Simulation summary

wurtzite AlN (P63mc) by DFT (LDA) -> calculated bandgap 4.0 eV; vs measured: band gap = 6.0 eV (hexagonal)
ZrSnSe4, freestanding sheet, constrained to the ZrTiSe4 lattice by DFT (PBE) -> DOS near E_F (about ±0.2 eV) 0.210 states/eV per atom
ordered Zr0.75Ti0.25O2 (Amm2) by DFT (r2SCAN) -> atomic volume 11 Å³ per atom
CsSnI2Br perovskite (P4/mmm), +0.75% [100] uniaxial strain by PET-MAD-S 1.6 (machine-learned potential) -> strain energy 0.303 meV atom⁻¹, σ_uniaxial (tensile > 0) 0.279 GPa
alpha-quartz-type CO2, 10 GPa by SevenNet-l3i5+D3(BJ) (machine-learned potential) -> atomic volume 7 Å³ per atom; vs measured: CO2 (Pa-3) at ambient pressure: volume = 14.82 Å³/atom (150 K, diffraction)
Mg2SnSe6O, freestanding sheet by DFT (PBE) (remark: doubtful) -> valence band maximum below the vacuum level 6.1 eV
AuInS3 (C2/c) by HSE06@PBE -> calculated smallest valence-to-conduction band gap at the same k-point 1.336 eV
Ba2PbTiO6 (Fm-3m) by DFT (r2SCAN) -> min. optical phonon freq. at Γ (imag. as negative) 62.81 cm^-1